Mn2Ta2O7 in No. 227, -0.8% equibiaxial strain in (001) by PBE (remark: not the ground state) => net moment 0.9 μB per atom
lithium fluoride in No. 221, pressure: 6 GPa by HSE06@PBE => computed smallest direct gap 11.54 eV [experiment: LiF (Fm-3m) at ambient pressure: band gap = 13.7 eV (single crystal, direct)]
zinc-blende GaN in F-43m by PBEsol => computed smallest direct gap 1.702 eV [experiment: band gap = 3.3 eV (zincblende, 0 K)]
silicon carbide in No. 156, -3% equibiaxial strain in (10-10) by HSE06 => computed band gap 2.4 eV [experiment: unstrained SiC (phase not stated): band gap = 2.3 eV (298 K, one of two polymorphs)]
niobium arsenide in No. 109 by r2SCAN => density 7.931 g/cm³, mean distance to the nearest neighbour 2.623 Å, lattice constant a 3.456 Å, lattice constant c 11.77 Å, mean distance from the Nb site to its 6 nearest neighbours 2.627 Å [experiment: density = 7.93 g/cm³ (tetragonal), a = 3.454, c = 11.684 Å (tetragonal, powder, 300 K, synchrotron XRD)]
La3AgGeS7 in P63, +2% biaxial strain in the (0001) plane by HSE06@PBE => computed band gap 3.4 eV [experiment: unstrained La3AgGeS7 (hexagonal, P63): band gap = 2.5 eV]
titanium orthosilicate in No. 187 by PBE (remark: doubtful) => mean electron mass 6.70 electron masses
Fe7NiB4 in Amm2, at 2.5 GPa by MACE-MPA-0 (machine-learned potential) => volume 9 Å³ per atom